Simulation summary

W2Mo3 (C2/m, #12), +2% axial strain along [001] at fixed cross-section by DFT (r2SCAN) -> density of states within about 0.2 eV of the Fermi level 0.506 states/eV per atom, energy relative to the unstrained cell 8.119 meV/atom, uniaxial stress, positive in tension 8.363 GPa
GeSi5 (Imm2, #44) by DFT-PBEsol -> hole mass (harmonic mean over directions) 0.197 m_e
LiRuN (P6_3mc, #186) by DFT-PBE -> theoretical band gap 0.29 eV
CoSn2 (I4/mcm, #140), biaxially strained by -1.5% in the (001) plane by DFT (LDA) -> density of states within about 0.2 eV of the Fermi level 0.496 states/eV per atom
Li2NiZrO4 (C2/m, #12) by DFT (r2SCAN) -> magnetic moment 0.25 μB per atom
CuNbO3 (R-3c, #167) by DFT-PBE -> shear modulus (Hill average) 47.17 GPa, Young's modulus (Hill average) 131.5 GPa, elastic constant C11 313.4 GPa, elastic constant C12 181.6 GPa, elastic constant C13 154.6 GPa, elastic constant C33 258.6 GPa
HfTiS4, two-dimensional crystal, in the unit cell of HfTiSe4 by DFT (LDA) -> ionization energy 6.57 eV
SnSi7 (P3m1, #156), biaxially strained by +1% in the (0001) plane by DFT (r2SCAN) -> lattice constant a 3.969 Å, lattice constant c 12.95 Å, density 2.964 g/cm³, mean distance to the nearest neighbour 2.389 Å, shortest distance from Si to its first shell of neighbours 2.355 Å, longest distance from Si to its first shell of neighbours 2.591 Å
CoPt2Ni3 (Cm) by MACE-MPA-0 (machine-learned potential) (remark: without LO-TO splitting) -> highest zone-center phonon 254 cm⁻¹
cubic Mg2Si by DFT-PBEsol -> longitudinal speed of sound in a polycrystal 7.656 km/s, transverse speed of sound in a polycrystal 4.780 km/s, elastic Debye temperature 567.7 K; vs observed: Debye temperature = 450 K
RbPbBr2I (P4/mmm, #123) by DFT-PBE -> lattice constant a 5.962 Å, lattice constant c 6.434 Å, density 4.207 g/cm³, mean distance to the nearest neighbour 3.275 Å
ScCu2InO4 (P312, #149) by PW91 (remark: doubtful: it includes the strain energy of another functional's geometry) -> formation energy -1.76 eV per atom
RuAl2 (Pmmn, #59) by DFT-PBE -> density of states within about 0.4 eV of the Fermi level 0.407 states/eV per atom, Drude plasma energy (mean over directions) 5.765 eV, resistivity times mean free path, ρλ (mean over directions) 11.09 10⁻¹⁶ Ω m²
HfC (P3m1, #156) by DFT-PBEsol (remark: doubtful: it includes the strain energy of another functional's geometry) -> formation energy 0.06 eV per atom; vs observed: HfC (B1, Fm-3m): formation enthalpy = -230.3 kJ/mol (298 K)
Cd3ZnTe4 (P-43m, #215) by DFT-PBE -> lowest optical phonon at the zone centre (negative if imaginary) 35.55 cm⁻¹
HfTi3O8 (Immm) by DFT-PBE -> volume 11.2 Å³ per atom
TaNbP2 (Imm2, #44), biaxially strained by +3% in the (001) plane by DFT-PBEsol -> energy relative to the unstrained cell 33.32 meV/atom, mean in-plane stress, positive in tension 11.16 GPa
Re2S3Te (P3m1, #156) by LDA (VWN) -> magnetic moment 0.04 μB per atom
α-cristobalite GeO2 (P4_12_12, #92) by DFT-PBEsol -> volume 14.0 Å³ per atom; vs observed: GeO2 (P42/mnm): volume = 9.26 Å³/atom (diffraction)
Ta3Nb2VN6 (P-6, #174), uniaxially strained by +1% along [0001] by DFT-PBEsol -> density of states within about 0.4 eV of the Fermi level 0.169 states/eV per atom, energy relative to the unstrained cell 2.041 meV/atom, uniaxial stress, positive in tension 5.831 GPa
HfZr2TaO8 (P-4m2) by DFT-PBEsol -> volume 10.8 Å³ per atom
GeBi3SbSe7 (P3m1) by rev-vdW-DF2 -> formation energy -0.35 eV per atom
laurite (RuS2), biaxially strained by -0.75% in the (001) plane by PET-OMat-S (machine-learned potential) -> volume 14.8 Å³ per atom; vs observed: unstrained RuS2 (Pa-3): volume = 14.72 Å³/atom (diffraction)
BaSrTi2O6 (P4/mmm, #123) by GLLB-SC -> theoretical band gap 3.80 eV; vs observed: Ba0.5Sr0.5TiO3 (alloy, Pm-3m): optical gap = 3.96 eV (film)